Computed values

tetragonal BaMg2P2 [I4/mmm, no. 139] was studied in WC, where its theoretical Eg equals 0.6 eV.
In3AlP2As2 [Amm2] (+1.5% uniaxial strain along [001]) was studied in DD-r²SCANH, where its theoretical Eg equals 1.4 eV.
tetragonal WMoSi4 [P4/nmm, no. 129] was studied in DFT-r2SCAN, where its theoretical Eg equals 0.0 eV.
Within DFT-HSE06, trigonal Rb2AgRhH6 [P-3m1, no. 164] (-1.5% biaxial strain in the (0001) plane) is found to have a theoretical Eg of 3.4 eV.
rhombohedral Ba2CdTeO6 [R-3, no. 148] (+3.6% biaxial strain in the (0001) plane) was studied in DFT-HSE06, where its theoretical Eg equals 2.6 eV. When unstrained Ba2CdTeO6 (I4/m) is measured, the band gap is 3.3 eV (powder, diffuse reflectance).
Within PBEsol+D3, BaSrO4 [Cmmm] (+1% biaxial strain in the (100) plane, other dimensions held) is found to have a theoretical Eg of 2.5 eV.
orthorhombic PdP2O6 [Pmna, no. 53] (+1.5% uniaxial strain along [100]) was studied in DFT-r2SCAN, where its theoretical Eg equals 2.2 eV.
Within DD-r²SCANH, Al7NP6 [I-4m2] (on the lattice of Ga7NP6) is found to have a theoretical Eg of 2.5 eV.
Within r²SCAN+D4, BAl2N3 [Cc] (+1% biaxial strain in the (100) plane) is found to have a theoretical Eg of 3.5 eV.
wurtzite ZnS (+0.75% uniaxial strain along [1-100]) was studied in LAK, where its theoretical Eg equals 3.3 eV. Measurements on unstrained ZnS (2H, P63mc) find a band gap of 3.91 eV (2 K, gap at Gamma).
BGa3Al4N8 [P3m1] was studied in rSCAN, where its theoretical Eg equals 3.6 eV.
Within evGW0@PBEsol, tetragonal AgCd2GaSe4 [I-42m, no. 121] is found to have a theoretical Eg of 1.3 eV. As measured, AgCd2GaSe4 (Pmn21) has a band gap of 1.7 eV (293 K, optical absorption edge).